Computed values

crystal  space group  case  method  remark  volume per atom [Å^3/atom]  experiment
Sr3CaS4  Cmmm  -  DFT-r2SCAN  -  26.5  -
trigonal ordered Hf0.75Ti0.25P  P3m1, trigonal  at a pressure of 2.5 GPa  DFT-HSE06  -  17.0  -
rock-salt magnesium sulfide  -  -  PET-OMat-S (machine-learned potential)  -  17.8  volume 17.61 Å³/atom (diffraction)
trigonal ordered Ga0.25Al0.75N  P3m1, trigonal  uniaxial strain ε = +1.2% along [0001]  DFT-PBEsol  -  10.8  -
Mg2SeTe  P3m1  at 4.5 GPa  mBEEF  -  27.3  -
tetragonal Ag2 Ca1 S4 Si1  I-42m, tetragonal  -  DFT-PBEsol  -  22.2  -
monoclinic C1 Ge6 Si1  Pm, monoclinic  -  GFN1-xTB (tight binding)  -  21.0  -
rhombohedral Mg1 O4 Sc2  R3m, rhombohedral  -  DFT-HSE06  -  12.2  -
Cs2TaSI5  I4mm  -  rMS-RPBEl  -  53.2  -
Ba2BiTaO6  R-3  at 20 GPa  DFT-PBEsol  -  13.8  -
tetragonal P2 Pb1 Zn1  I-42d, tetragonal  +2% (001) biaxial strain  DFT-r2SCAN  -  24.3  -
monoclinic Al2 S1 Se2  Cm, monoclinic  -  DFT-PBEsol  -  23.4  -
cubic Cu4 Fe1 In1  F-43m, cubic  -  PET-OMat-S (machine-learned potential)  not the ground state  13.7  -
RbVN2  Fd-3m  -  N12-SX  -  17.3  -
tetragonal Be4 Cs1 P3  P4/mmm, tetragonal  at a pressure of 8 GPa  DFT-PBEsol  -  14.8  -
CoAl5  P4/mmm  -  r2SCAN+rVV10  -  14.4  -
Re2S3Te  Pm  -  optPBE-vdW  -  20.9  -
tetragonal Ir1 Pt2 Zn1  P4/mmm, tetragonal  -  optB88-vdW  -  14.9  -
trigonal S1 Se2 Sr3  P-3m1, trigonal  uniaxial strain ε = +0.5% along [1-100]  LAK  -  30.4  -
monoclinic Ba1 Rb2 Se4 Th1  P2/m, monoclinic  -  optB86b-vdW  -  35.0  -
In2CS  I-42d  -  PET-OMat-S+D3(BJ) (machine-learned potential)  -  20.7  -
B2 RuAl  Pm-3m  -  DFT-r2SCAN  -  13.3  volume 13.39 Å³/atom (diffraction)
tetragonal Au2 In1 Pt1  I-4m2, tetragonal  -  SevenNet-0 (machine-learned potential)  -  18.0  -
monoclinic Cd1 Cu2 S2 Si1 Te2  C2, monoclinic  uniaxial strain ε = -1% along [001]  PET-OMat-S (machine-learned potential)  -  23.6  -
MgCd2ZnSe4  Cm  -  DFT-r2SCAN  -  26.6  -
AuCuGa2TeSe3  Cm  -  HISS  -  24.2  -
Ga3B2As4Sb  Imm2  -  DFT-HSE06  -  19.9  -
monoclinic Al1 B1 Ga1 In1 P4  Pm, monoclinic  uniaxial strain ε = -3.6% along [001]  GFN1-xTB (tight binding)  -  20.1  -
tetragonal Ga1 P1 Pt5  P4/mmm, tetragonal  -  DFT-r2SCAN  -  15.1  -
rhombohedral strontium hexafluoroplumbate (SrPbF6)  R-3, rhombohedral  -  DFT-r2SCAN  doubtful: two programs disagree under PBEsol  20.5  SrPbF6 (P42/mmc): volume 15.20 Å³/atom (diffraction)
tetragonal Cs2 Na1 Sb1 Se4  I-42m, tetragonal  -  DFT-r2SCAN  -  35.9  -
Sn2Ge5C  Cmm2  +1.6% biaxial strain in the (100) plane  DFT-PBEsol  -  22.7  -